BaSrNiWO6 (F-43m) | r²SCAN+U | volume: 12.8 Å^3/atom
Sn1 V3 (Cmcm, no. 63) | PBEsol | volume: 15.0 Å^3/atom [measured: Sn1 V3 (Pm-3n): volume 15.44 Å³/atom (diffraction)]
Ga1 N1 O2 Zn2 (Cmc2₁, no. 36) | HSE06 | volume: 11.7 Å^3/atom
rock-salt BaTe (Fm-3m) | PBEsol | volume: 41.8 Å^3/atom [measured: volume 42.62 Å³/atom (diffraction)]